{"compound": "stannite-type Cu₂CdSiTe₄", "method": "DD-RSH-CAM+SOC", "calculated widest gap in the density of states around EF [eV]": 1.175, "calculated E_gap (HOMO-LUMO) [eV]": 1.175}
{"compound": "ordered Sn₀.₂₅Si₀.₂₅Ge₀.₅", "space_group": "#115", "system": "neutral Sn on the Si site, 32-atom cell, from the pure elements", "method": "SCAN+rVV10", "remark": "doubtful: it includes the strain energy of another functional's geometry", "ΔEf [eV]": -0.1}
{"compound": "Y₂AuZn₇", "space_group": "#21", "system": "In-on-Zn substitution (site 2 of 5), 1 in 21", "method": "r²SCAN", "ΔE_sub [eV]": 0.0}
{"compound": "(110)-oriented MgNi₂Al surface", "space_group": "#123", "system": "6.1 Å film", "method": "r²SCAN", "surface energy γ [J m⁻²]": 1.6}
{"compound": "SnTe₂", "space_group": "#166", "method": "LDA", "electronic density of states near the Fermi level (within about 0.2 eV) [states/eV per atom]": 0.637}
{"compound": "2H-VSe₂", "space_group": "#194", "system": "free-standing 2D crystal, 1 layer", "method": "LDA", "ionisation energy [eV]": 5.9}
{"compound": "Hf₂PdSi₂", "space_group": "#71", "method": "rev-vdW-DF2", "electronic density of states near the Fermi level (within about 0.4 eV) [states/eV per atom]": 0.535}
{"compound": "Sc3In3AlN7", "space_group": "R3m", "system": "Ti substituting for Sc (site 1 of 3), 1 in 9", "method": "optB88-vdW", "remark": "doubtful: it includes the strain energy of another functional's geometry", "ΔE_sub [eV]": 0.9}
{"compound": "TiNb3C2P2", "space_group": "P3m1", "method": "vdW-DF-cx", "remark": "doubtful: it includes the strain energy of another functional's geometry", "enthalpy of formation [eV/atom]": -1.0}
{"compound": "(110)-oriented BSi₂P surface", "space_group": "#122", "system": "5.3 Å film", "method": "r²SCAN", "surface energy γ [J m⁻²]": 1.9}
{"compound": "(112̄0)-oriented FrKI₂ surface", "space_group": "#166", "system": "13.0 Å film", "method": "HSE06", "calculated electronic band gap [eV]": 4.2}
{"compound": "Cs2MoOF5", "system": "(100) film, about 10 Å thick ({110} on the underlying cubic axes), with Cl for the outermost F", "method": "HSE12", "largest local spin magnetic moment μ_spin [μB]": 0.558}
{"compound": "(100)-oriented SrPdNiAl₅ surface", "space_group": "#44", "system": "10.1 Å film", "method": "optPBE-vdW", "remark": "doubtful: it includes the strain energy of another functional's geometry", "surface energy γ [J m⁻²]": 1.3}
{"compound": "(112̄0)-oriented TaTi₂O₆ surface", "space_group": "#162", "system": "5.0 Å film", "method": "PBEsol+DMFT", "largest lasting magnetic moment of any d shell in the paramagnetic regime [μB]": 0.405, "largest equal-time local magnetic moment of any d shell [μB]": 1.264, "mass enhancement factor": 1.822}
{"compound": "orthorhombic CuGeO3", "space_group": "Pmma", "system": "Cd substituting for Ge, 1 in 6", "method": "r2SCAN+rVV10", "remark": "not the ground state", "calculated widest gap in the density of states around EF [eV]": 0.291, "calculated E_gap (HOMO-LUMO) [eV]": 0.265, "experiment": "undoped CuGeO3 (Pmma): optical gap 3.5 eV (roughly, at an unstated temperature, from the absorption edge)"}
{"compound": "Li₂MgZrSe₄", "space_group": "#10", "method": "TM", "volume [A^3/atom]": 20}
{"compound": "(110)-oriented Ti₃FeIr₂ surface", "space_group": "#123", "system": "4.1 Å film", "method": "HSE06", "remark": "doubtful: it includes the strain energy of another functional's geometry", "surface energy γ [J m⁻²]": 1.9}
{"compound": "Cd₂ZnTe₃", "space_group": "#5", "method": "bond-order (force field)", "volume [A^3/atom]": 32}
{"compound": "(112̄0)-oriented ScZnIn surface", "space_group": "#186", "system": "6.7 Å film", "method": "HISS", "electronic density of states near the Fermi level (within about 0.2 eV) [states/eV per atom]": 0.507}
{"compound": "RuPt", "space_group": "#166", "system": "neutral vacant Ru site, 32-atom cell, Pt-rich", "method": "PET-OMat-S (machine-learned potential)", "ΔEf [eV]": 1.5}
{"compound": "(112̄0)-oriented TiVC surface", "space_group": "#160", "system": "4.5 Å film", "method": "PET-OMAD-S (machine-learned potential)", "surface energy γ [J m⁻²]": 3.2}
{"compound": "NbWS₄", "space_group": "#1", "system": "neutral W on the Nb site, 36-atom cell", "method": "r²SCAN", "electronic density of states near the Fermi level (within about 0.4 eV) [states/eV per atom]": 0.357}
{"compound": "NbCrPt₁₄", "space_group": "#2", "method": "r²SCAN", "magnetic moment per atom [μ_B/atom]": 0.2}
{"compound": "Nb3CN2", "space_group": "P-6m2", "system": "F substituting for N (site 2 of 3), 1 in 16", "method": "GGA-PBEsol", "electronic density of states near the Fermi level (within about 0.4 eV) [states/eV per atom]": 0.333}
{"compound": "KNaMoO₂F₄", "space_group": "#129", "method": "HSE06", "calculated electronic band gap [eV]": 3.4}
{"compound": "HfTi2Sb", "system": "(001) film, about 8 Å thick (on the ordered crystal's own axes), with Ta for the outermost Ti", "method": "HISS", "calculated electronic band gap [eV]": 0.0}
{"compound": "tetragonal CaTiO₃", "method": "mBEEF", "hole eff. mass (directional harmonic avg.) [m₀]": 1.880}
{"compound": "Ti8AlS9", "space_group": "R3m", "system": "close pair", "method": "r²SCAN", "electronic density of states near the Fermi level (within about 0.4 eV) [states/eV per atom]": 0.346, "E(pair) − E(isolated defects) [eV]": -0.002}
{"compound": "A15 Zr3Au", "space_group": "Pm-3n", "system": "neutral Au-on-Zr antisite, 32-atom cell", "method": "r²SCAN", "electronic density of states near the Fermi level (within about 0.4 eV) [states/eV per atom]": 0.882}
{"compound": "palmierite-type Sr₃V₂O₈", "method": "HISS", "calculated widest gap in the density of states around EF [eV]": 6.247, "calculated E_gap (HOMO-LUMO) [eV]": 6.247, "experiment": "optical gap 3.75 eV (powder, diffuse reflectance edge)"}
{"compound": "GeSbTe", "space_group": "Pnna", "system": "sheet, 2 layers", "method": "r2SCAN+D3(BJ)", "electron band mass [m₀]": 0.51}
{"compound": "Co₃Pt₄Ni", "space_group": "#139", "system": "neutral Ni on the Co site (next to 4 Ni and 8 Pt), 32-atom cell, from the pure elements", "method": "r²SCAN", "ΔEf [eV]": 0.0}